{"formula": "ordered Hg0.5Zn0.5Te", "sg": "P3m1", "xc": "rSCAN", "volume [Å³ per atom]": 31.9}
{"formula": "B2 ScAg", "xc": "PBEsol", "elastic constant C44 [GPa]": 49.09, "Poisson's ratio (Hill average)": 0.333, "longitudinal speed of sound in a polycrystal [km/s]": 4.592, "transverse speed of sound in a polycrystal [km/s]": 2.298, "elastic Debye temperature [K]": 285.9}
{"formula": "ordered AlSb0.75P0.25", "sg": "P-43m", "xc": "PBE", "remark": "doubtful: it includes the strain energy of another functional's geometry", "energy of mixing from AlP and AlSb in the F-43m structure [meV/atom]": 50.19}
{"formula": "B3 ZnO", "case": "at 3 GPa", "xc": "revPBE+D3(BJ)", "hole mass (harmonic mean over directions) [m_e]": 0.422, "expt.": "ZnO (wurtzite, P63mc) at ambient pressure: hole mass = 0.59 m_e"}
{"formula": "cubic AlP", "case": "at 8 GPa", "xc": "WC", "electron effective mass [electron masses]": 0.30}
{"formula": "CaC2", "sg": "I4/mmm", "case": "biaxially strained by +2.4% in the (100) plane", "xc": "PBEsol", "energy relative to the unstrained cell [meV/atom]": 8.803, "mean in-plane stress, positive in tension [GPa]": 3.881}
{"formula": "hexagonal GaN", "case": "uniaxial strain ∥ [0001]: -3%", "xc": "r2SCANh", "theoretical smallest direct gap [eV]": 3.141, "expt.": "unstrained GaN (2H, P63mc): band gap = 3.39 eV (direct)"}
{"formula": "TiWMoNi", "sg": "F-43m", "xc": "r2SCAN", "remark": "without LO-TO splitting", "highest zone-center phonon [cm⁻¹]": 258}
{"formula": "C54-TiSi2", "case": "at 8 GPa", "xc": "PBEsol", "bulk modulus [GPa]": 186, "expt.": "TiSi2 (Fddd) at ambient pressure: bulk modulus = 148.9 GPa (single crystal, Hill average of Nakamura's measured elastic constants)"}
{"formula": "V2TlS2", "sg": "I4/mmm", "xc": "PET-OMAD-S (machine-learned potential)", "remark": "without LO-TO splitting", "highest zone-center phonon [cm⁻¹]": 426}
{"formula": "Ba2InVO6", "sg": "Fm-3m", "xc": "r2SCAN", "electron effective mass [electron masses]": 2.24}
{"formula": "CaAl2Ge2", "sg": "P-3m1", "xc": "optB88-vdW", "density of states within about 0.2 eV of the Fermi level [states/eV per atom]": 0.096}
{"formula": "NaYSe2", "sg": "R-3m", "case": "-2.4% biaxial strain in the (0001) plane, other dimensions held", "xc": "revPBE", "energy relative to the unstrained cell [meV/atom]": 10.46, "mean in-plane stress, positive in tension [GPa]": -2.701}
{"formula": "TiSiC2", "sg": "P3m1", "xc": "MACE-MPA-0 (machine-learned potential)", "elastic constant C44 [GPa]": 59.48, "Poisson's ratio (Hill average)": 0.342, "longitudinal speed of sound in a polycrystal [km/s]": 8.000, "transverse speed of sound in a polycrystal [km/s]": 3.918, "elastic Debye temperature [K]": 577.1}
{"formula": "CsCl-type VRu", "xc": "PET-OMat-S (machine-learned potential)", "formation energy [eV per atom]": -0.22}
{"formula": "rock-salt BaSe", "sg": "Fm-3m", "case": "biaxially strained by +2% in the (001) plane", "xc": "PBE", "volume [Å³ per atom]": 39.1, "expt.": "unstrained BaSe (Fm-3m): volume = 35.94 Å³/atom (diffraction)"}
{"formula": "Sc4Se3N", "sg": "Pm-3m", "xc": "PET-OMAD-S (machine-learned potential)", "elastic Debye temperature [K]": 436.5}
{"formula": "WVC", "sg": "I-4m2", "xc": "r2SCAN", "formation energy [eV per atom]": -0.22}
{"formula": "Hf2CN", "sg": "R3m", "xc": "PBEsol", "volume [Å³ per atom]": 14.9}
{"formula": "Ti2RhCu", "sg": "P4mm", "xc": "PBEsol", "density [g/cm³]": 7.677, "mean distance to the nearest neighbour [Å]": 2.570, "lattice constant a [Å]": 3.112, "lattice constant c [Å]": 5.857, "mean distance from the Rh site to its 14 nearest neighbours [Å]": 2.800}
{"formula": "BP", "sg": "P-6m2", "xc": "PBEsol on HSE06 bands + spin-orbit coupling", "electron mobility at 300 K (mean over directions) [cm²/(V s)]": 908.0, "electron mobility at 300 K (in the basal plane) [cm²/(V s)]": 1273, "electron mobility at 300 K (along c) [cm²/(V s)]": 178.1, "hole mobility at 300 K (mean over directions) [cm²/(V s)]": 426.5, "hole mobility at 300 K (in the basal plane) [cm²/(V s)]": 601.2, "hole mobility at 300 K (along c) [cm²/(V s)]": 77.02, "expt.": "BP (F-43m): electron mobility = 40 cm²/(V s) (300 K); BP (adamantine, F-43m): hole mobility = 500 cm²/(V s) (300 K, Hall mobility); BP (sphalerite, low-temperature, F-43m): hole mobility = 70 cm²/(V s) (298 K); BP (zincblende, F-43m): electron mobility = 120 cm²/(V s) (300 K, drift mobility), electron mobility = 120 cm²/(V s)"}
{"formula": "RuCu2Al", "sg": "F-43m", "xc": "MACE-MPA-0 (machine-learned potential)", "lowest optical phonon at the zone centre (negative if imaginary) [cm⁻¹]": 160.8}
{"formula": "cubic perovskite LiBaF3", "case": "uniaxial strain ∥ [001]: +3%", "xc": "LDA", "energy relative to the unstrained cell [meV/atom]": 4.563, "uniaxial stress, positive in tension [GPa]": 4.013}
{"formula": "D022 TaAl3", "sg": "I4/mmm", "xc": "PW91", "density of states within about 0.2 eV of the Fermi level [states/eV per atom]": 0.152, "mean Fermi velocity [10⁵ m/s]": 3.461}